Calculated properties

Formula  Symmetry  Case  Functional  Remark  Result  lab value
Al3Pd5  No. 55  point defect Vac_Pd⁰ (next to 5 Al and 7 Pd), 32-atom cell  PBEsol  -  density of states within about 0.4 eV of the Fermi level 0.325 states/eV per atom  -
CuGa2SiN4  P-6m2  -  PBE  doubtful  density of states within about 0.4 eV of the Fermi level 0.186 states/eV per atom  -
Ga2PN  No. 12  -  r2SCAN  -  density of states within about 0.4 eV of the Fermi level 0.052 states/eV per atom; energy of mixing from GaP and GaN in the R-3m structure -24.86 meV/atom  -
ZrTaC2  P4/mmm  neutral C vacancy (next to 2 Ta and 4 Zr), 32-atom cell  PBE  -  density of states within about 0.4 eV of the Fermi level 0.279 states/eV per atom  -
Si5C  No. 187  point defect Vac_C⁰, 36-atom cell  r2SCAN  -  density of states within about 0.4 eV of the Fermi level 0.199 states/eV per atom  -
NiAgSrAs2  No. 119  point defect P_As, under +2% of biaxial strain in the (001) plane, 25% P  PBE  -  density of states within about 0.4 eV of the Fermi level 0.356 states/eV per atom  -
TaPtSe4  P-3m1  In substituting for Pt, 1 in 4  r2SCAN  -  density of states within about 0.4 eV of the Fermi level 0.448 states/eV per atom  -
fcc Cu  -  -  PBE  -  density of states within about 0.4 eV of the Fermi level 0.317 states/eV per atom; Drude plasma energy (mean over directions) 9.224 eV; resistivity times mean free path, ρλ (mean over directions) 6.587 10⁻¹⁶ Ω m²  plasma energy = 8.8 eV (by fitting optical data)
WNbSe2Te2  No. 156  point defect Vac_W⁰, 24-atom cell  r²SCAN+rVV10  -  density of states within about 0.4 eV of the Fermi level 0.603 states/eV per atom  -
A15 PbNb3  -  point defect H_i⁰, 32-atom cell  WC  -  density of states within about 0.4 eV of the Fermi level 1.099 states/eV per atom  -
ordered Sn0.375Si0.625  No. 156  point defect B_Si (site 3 of 5), 1 in 20  LDA  -  density of states within about 0.4 eV of the Fermi level 0.088 states/eV per atom  -
Al6Tl6Mg17  No. 5  point defect Vac_Mg⁰ (site 7 of 9), 29-atom cell  vdW-DF  doubtful  density of states within about 0.4 eV of the Fermi level 0.356 states/eV per atom  -
Pt3In7  Im-3m  Ag substituting for In (4-fold site), 1 in 28  PBEsol  doubtful  density of states within about 0.4 eV of the Fermi level 0.276 states/eV per atom  -
C15 Zn2Hf  -  point defect Hf_Zn⁰, 24-atom cell  r2SCAN  -  density of states within about 0.4 eV of the Fermi level 0.848 states/eV per atom  -
Ni3Co3FeMn  No. 166  point defect Fe_Co⁰, 32-atom cell  PBEsol  -  density of states within about 0.4 eV of the Fermi level 1.107 states/eV per atom; spin polarisation near the Fermi level -22.64 %; net spin moment of the cell 48.92 μB; largest spin moment on one atom 2.774 μB  -
ordered Mg0.5Zn0.5Se  No. 123  -  r²SCAN+SOC  -  density of states within about 0.4 eV of the Fermi level 0.076 states/eV per atom  -
NbTa2CN2  No. 156  -  PBE  -  density of states within about 0.4 eV of the Fermi level 0.392 states/eV per atom  -
AuMg3  No. 194  point defect Cu_Mg (11-fold site), under -0.8% of biaxial strain in the (0001) plane, 1 in 24  PBE  -  density of states within about 0.4 eV of the Fermi level 0.318 states/eV per atom  -
RbHg4As3  P4/mmm  Se substituting for As (1-fold site), 16.7% Se  PBE  -  density of states within about 0.4 eV of the Fermi level 0.348 states/eV per atom  -
HgNa6Sb  No. 187  point defect Sn_Sb, 1 in 6  PBE+D3  -  density of states within about 0.4 eV of the Fermi level 0.352 states/eV per atom  -
InBAs2  P3m1  -  PBE+D3  -  density of states within about 0.4 eV of the Fermi level 0.179 states/eV per atom  -
Ga2Al5  R-3m  neutral Ga interstitial, 28-atom cell  PBE  -  density of states within about 0.4 eV of the Fermi level 0.364 states/eV per atom  -
TiCu  P-6m2  -  optB88-vdW  -  density of states within about 0.4 eV of the Fermi level 1.083 states/eV per atom  -
1T-TiSe2  -  point defect Ta_Ti, under -3.6% of biaxial strain in the (0001) plane, 1 in 9  LDA  -  density of states within about 0.4 eV of the Fermi level 0.388 states/eV per atom  -